EuCuSeF (P4/nmm): calculated and measured properties

Lattice constant a: experiment: 4.057 Å (diffraction) | calculated: PBEsol 3.957 Å
Volume: experiment: 18.14 Å³/atom (diffraction) | calculated: SevenNet-0 (machine-learned potential) 18.09 Å³/atom; r2SCAN 17.71 Å³/atom; r2SCAN+rVV10 17.35 Å³/atom; PBEsol 16.9 Å³/atom
Lattice constant c: experiment: 8.815 Å (diffraction) | calculated: PBEsol 8.636 Å